| formula | space group | system | functional | result | experimental value |
|---|---|---|---|---|---|
| HgZn4S2Te3 | R3m | - | r2SCAN | unit-cell parameter a 4.179 Å; c-axis lattice parameter 51.72 Å; density 5.789 g cm⁻³; mean nearest-neighbour distance 2.488 Å; shortest bond length from Hg to its first coordination sphere 2.758 Å; distance from Hg to its farthest first-shell neighbor 2.769 Å | - |
| Ba5Ga5Sn | P-6m2 | +3.6% biaxial strain in the (0001) plane | r2SCAN | unit-cell parameter a 6.213 Å; c-axis lattice parameter 10.62 Å; density 5.398 g cm⁻³; mean nearest-neighbour distance 3.117 Å; shortest bond length from Ba to its first coordination sphere 3.473 Å; distance from Ba to its farthest first-shell neighbor 4.365 Å | unstrained Ba5Ga5Sn (P-6m2): a = 5.995, c = 10.86 Å (diffraction) |
| intermetallic Ba2SnIn | No. 8 | - | r2SCAN | unit-cell parameter a 8.353 Å; unit-cell edge length b 4.823 Å; c-axis lattice parameter 9.768 Å; density 4.473 g cm⁻³; mean nearest-neighbour distance 3.198 Å; angle between the a and c axes of the conventional cell 106.5 deg | - |
| YbAsO4 | I41/amd | -3% uniaxial strain along [001] | HSE06 | unit-cell parameter a 7.022 Å; c-axis lattice parameter 6.035 Å; density 6.963 g cm⁻³; mean nearest-neighbour distance 1.779 Å; shortest bond length from Yb to its first coordination sphere 2.267 Å; distance from Yb to its farthest first-shell neighbor 2.320 Å | unstrained YbAsO4 (I41/amd): a = 6.971, c = 6.24 Å (diffraction) |